Simulation summary

formula	symmetry	case	theory	remark	result	expt.
Ti8C2N3	C2/m	(001) biaxial strain, ε = -0.75%	DFT (r2SCAN)	-	lattice constant a 10.42 Å; lattice constant b 6.005 Å; lattice constant c 5.193 Å; density 4.875 g/cm³; mean distance to the nearest neighbour 2.081 Å; shortest distance from N to its first shell of neighbours 2.070 Å	-
Si2H2Cl4	P2_1/c	ε_[001] = +0.5%, uniaxial	rVV10	-	volume 22.3 Å³ per atom	-
coronene (C24H12)	-	-	HSE06+D3(BJ)	-	lowest optical phonon at the zone centre (negative if imaginary) 34.89 cm⁻¹	-
CsRb3P2I10	Pmm2	-	DFT (r2SCAN)	doubtful	mean electron mass 0.57 electron masses	-
B7N3P3As	Imm2	pressure: 8 GPa	hybrid DFT (HSE06)	-	calculated band gap 1.04 eV	-
SrAg5	F-43m	-	MS-PBEl	-	energy of formation -0.15 eV per atom	-
LuCuO2	R-3m	-	hybrid DFT (HSE06)	-	lattice constant a 3.452 Å; lattice constant c 17.19 Å; density 7.600 g/cm³; mean distance to the nearest neighbour 1.933 Å; shortest distance from Cu to its first shell of neighbours 1.829 Å; longest distance from Cu to its first shell of neighbours 1.829 Å	-
Ruddlesden-Popper Ba2ZrO4	-	-	hybrid DFT (HSE06)	-	lattice constant a 4.186 Å; lattice constant c 13.42 Å; density 6.070 g/cm³; mean distance to the nearest neighbour 2.249 Å; shortest distance from O to its first shell of neighbours 2.093 Å; longest distance from O to its first shell of neighbours 2.109 Å	a = 4.205, c = 13.587 Å (diffraction)
GeFBr	P21/m	-	DFT (LDA)	-	mean electron mass 0.31 electron masses	-
Au4Ga4TeSe7	Pm	-	DFT (PBEsol)	-	volume 26.4 Å³ per atom	-
Hf2Pt6C	Fm-3m	lattice fixed to that of Hf2Rh6C	hybrid DFT (HSE06)	-	calculated band gap 0.00 eV	-
CsRb3Cu2Sn2	Pm	-	DFT (PBEsol)	-	shortest distance from Sn to its first shell of neighbours 2.483 Å; longest distance from Sn to its first shell of neighbours 2.497 Å	-
F	I4/m	-	PBEsol+D3(BJ)	-	volume 14.5 Å³ per atom	-
AgHgSbSe2	P2_1/m	-	DFT (PBEsol)	doubtful	lattice constant a 6.271 Å; lattice constant c 8.310 Å	-
Mn2Ir2Co2GaSi	P-4m2	+1.5% biaxial strain parallel to (001), zero out-of-plane strain	hybrid DFT (HSE06)	-	density of states within about 0.2 eV of the Fermi level 0.335 states/eV per atom; spin polarisation near the Fermi level -14.09 %; largest spin moment on one atom 3.951 μB; energy relative to the unstrained cell 6.684 meV/atom; mean in-plane stress, positive in tension 5.251 GPa	-
IrCo6Pt	P-6m2	-	r²SCAN+rVV10	-	energy of formation -0.06 eV per atom	-
Cs2KCrF6	Fm-3m	-	hybrid DFT (HSE06)	-	density 4.190 g/cm³; mean distance to the nearest neighbour 2.252 Å; lattice constant a 9.071 Å; mean distance from the K site to its 6 nearest neighbours 2.614 Å	a = 9.004 Å (diffraction)
Sc2Pd4ZnIn	C2/m	R-3m ordering	BEEF-vdW	-	density of states within about 0.4 eV of the Fermi level 0.573 states/eV per atom	-
Cu2AuIn	P4/mmm	-	DFT (r2SCAN)	-	density 11.84 g/cm³; mean distance to the nearest neighbour 2.758 Å; lattice constant a 4.061 Å; lattice constant c 3.732 Å; mean distance from the Cu site to its 12 nearest neighbours 2.796 Å	-
CaB2Se4	Cccm	-	DFT (LDA)	doubtful: it includes the strain energy of another functional's geometry	energy of formation -0.65 eV per atom	-
Hf2Zr2NbS10	P3m1	(0001) biaxial strain, ε = +0.5%	r²SCAN+D3(BJ)	-	lattice constant a 3.611 Å; lattice constant c 29.18 Å; density 4.804 g/cm³; mean distance to the nearest neighbour 2.537 Å; shortest distance from Zr to its first shell of neighbours 2.550 Å; longest distance from Zr to its first shell of neighbours 2.550 Å	-
Ag2CuSbS4	I-42m	-	DFT (r2SCAN)	-	lattice constant a 5.451 Å; lattice constant c 12.03 Å; density 4.917 g/cm³; mean distance to the nearest neighbour 2.378 Å	-
Li8Ga	I4/mmm	-	DFT (LDA)	-	volume 17.0 Å³ per atom	-
TiTaCo3Cu	R3m	-	HISS	-	density of states within about 0.2 eV of the Fermi level 0.550 states/eV per atom	-